DFT results

At the MS0 level, InBi (space group P2/m, No. 10) (P2/m-type order, 50% pairs of dissimilar atoms) shows an electronic density of states near the Fermi level (within about 0.4 eV) of 0.460 states/eV per atom.
According to vdW-DF-C09, Ru2Pt (space group P-3m1) (at 20 GPa) has an electronic density of states near the Fermi level (within about 0.2 eV) of 1.188 states/eV per atom, a spin polarisation near the Fermi level of -5.43 % and a max. atomic spin moment ms of 1.139 Bohr magnetons.
At the PBEsol+D3(BJ) level, C12H24N2Se2 (space group P-1, No. 2) shows a mh* (harmonic average over directions) of 8.961 m_e.
According to HSE06, B2Al4As5P (space group P3m1, No. 156) has a theoretical direct gap Eg,dir of 1.095 eV and a mh* (harmonic average over directions) of 0.305 m_e.
According to HSE06, BaMg2O3 (space group Immm, No. 71) has a cell length a of 3.576 angstrom, a lattice constant b of 4.170 angstrom, a lattice parameter c of 10.58 angstrom, a theoretical density of 4.923 g/cc and a mean NN distance of 2.150 angstrom.
According to OFR2, L12 Fe3Ga has a total magnetic moment per atom of 1.75 Bohr magnetons per atom.
According to HSE12s, RuCuAl4 (space group C2/m, No. 12) has an electronic density of states near the Fermi level (within about 0.2 eV) of 0.159 states/eV per atom.
According to HSE06, Ta2B (space group I4/mcm, No. 140) has a theoretical energy gap of 0.00 eV. Experiment gives it a band gap of 0 eV (C16 (Al2Cu type), a metal, no gap).
According to PBEsol, OsFeP2 (space group P2_1/m, No. 11) has a ΔEf of -0.51 eV/atom.
At the rVV10 level, HfSnPt2S8 (space group P2/m) (-1% biaxial strain in the (001) plane) shows a mean atomic volume of 21.0 Å³ per atom.
According to PBEsol, K2FeRuO6 (space group R3m, No. 160) (uniaxially strained by -1.5% along [0001], zero transverse strain) has a theoretical energy gap of 0.00 eV.
According to AM05, AgAlS2 (space group Pna2_1, No. 33) (uniaxial [001] strain of -1.5%) has a theoretical energy gap of 2.15 eV. In experiments on unstrained AgAlS2 (I-42d), the band gap is 3.13 eV (single crystal, room-temperature gap).
According to r2SCAN, TiAg2Al (space group P4/mmm, No. 123) has an electronic density of states near the Fermi level (within about 0.2 eV) of 0.479 states/eV per atom, a Fermi velocity averaged over the Fermi surface of 6.164 10⁵ m/s, an isotropic shear modulus μ (Hill approximation) of 48.11 GPa, a Hill Young's modulus EH of 126.6 GPa, an elastic stiffness coefficient c11 of 166.9 GPa and an elastic stiffness coefficient c13 of 99.64 GPa.
According to r2SCAN, OsCo5Ga6 (space group Immm, No. 71) has a theoretical density of 10.44 g/cc, a mean NN distance of 2.452 angstrom, a cell length a of 4.073 angstrom, a lattice constant b of 5.777 angstrom, a lattice parameter c of 12.21 angstrom and a ⟨dNN⟩ (Os site, 8-fold coordination) of 2.537 angstrom.
According to PET-OMAD-S (machine-learned potential), ordered Hf0.5Ti0.5VGe (space group Cmmm, No. 65) has a mean atomic volume of 15.4 Å³ per atom.
At the MACE-MPA-0 (machine-learned potential) level, ZnTiN2 (space group I-42d, No. 122) shows a mean atomic volume of 12.3 Å³ per atom.
According to PBEsol, Ti4Ru5Al (space group P4/mmm, No. 123) has a frequency of the lowest Γ-point optical mode (negative values denote imaginary frequencies) of 72.29 cm-1.
According to PBEsol, ordered Mg0.875Zn0.125 (space group P-6m2, No. 187) (uniaxially strained by +1% along [1-100], zero transverse strain) has a mean NN distance of 3.074 angstrom, a shortest Mg–X distance (X in the first shell) of 3.047 angstrom and a distance from magnesium to the furthest atom in its first coordination sphere of 3.212 angstrom.
According to HSE06, RbKMoCl4Br2 (space group C2, No. 5) (uniaxially strained by +2.4% along [001], zero transverse strain) has a max. atomic spin moment ms of 1.531 Bohr magnetons.
At the HSE06 level, Ca2RuCuO6 (space group R3, No. 146) (remark: doubtful) shows a total magnetic moment per atom of 0.10 Bohr magnetons per atom.
At the SevenNet-0 (machine-learned potential) level, Hf2Co3Zn (space group P-3m1, No. 164) shows a mean atomic volume of 14.3 Å³ per atom.
According to HSE06, Nb4GaS8 (space group F-43m) (at 8 GPa) has a theoretical energy gap of 0.00 eV. Experiment gives Nb4GaS8 (cubic lacunar spinel, F-43m) at ambient pressure a band gap of 0.13 eV (single crystal, 300 K, infrared reflectivity).
At the rMS-RPBEl level, CBr2O4 (space group Pna2_1, No. 33) (remark: doubtful: it includes the strain energy of another functional's geometry) shows a ΔEf of -0.16 eV/atom.
At the HSE06 level, Pb2Al2O5 (space group Immm, No. 71) shows a theoretical energy gap of 3.00 eV.
At the sX-LDA level, Cs2KVBr6 (space group Fm-3m) (spins ferromagnetic) shows a max. atomic spin moment ms of 2.084 Bohr magnetons.
According to vdW-DF2, ordered Sr0.5Ca0.5Mg2Al2N4 (space group P1, No. 1) has a mean atomic volume of 12.7 Å³ per atom.
At the MACE-MPA-0 (machine-learned potential) level, Co2Pd2Cu3 (space group Imm2, No. 44) (uniaxially strained by +2% along [100], zero transverse strain) shows an E_strain of 3.565 meV/atom and a tension-positive uniaxial stress of 4.337 GPa.
At the DD-r2SCANH level, Sn2PtS6 (space group C2/m, No. 12) (-1.5% (001) biaxial strain, out-of-plane dimension fixed) shows a theoretical energy gap of 2.31 eV.
According to PBEsol+D3, InGaMgO4 (space group R3m, No. 160) has an isotropic shear modulus μ (Hill approximation) of 57.34 GPa, a Hill Young's modulus EH of 153.0 GPa, an elastic stiffness coefficient c11 of 231.5 GPa, an elastic stiffness coefficient c12 of 133.7 GPa and an elastic stiffness coefficient c13 of 106.0 GPa.
According to PBEsol, SmMn2Ga2 (space group I4/mmm, No. 139) (remark: not the ground state) has a ΔEf of -0.12 eV/atom.
According to r2SCAN, cubic LaTiO3 (space group Pm-3m) (remark: without LO-TO splitting) has a highest Γ-point phonon frequency of 636 cm-1. Measurements on LaTiO3 (Pnma) find a highest zone-centre phonon of 655 cm⁻¹ (300 K, polarized micro-Raman).
According to PET-MAD-S 1.6 (machine-learned potential), ordered Y3Ag2Al0.5Ga0.5 (space group C2/m, No. 12) has a mean atomic volume of 23.7 Å³ per atom.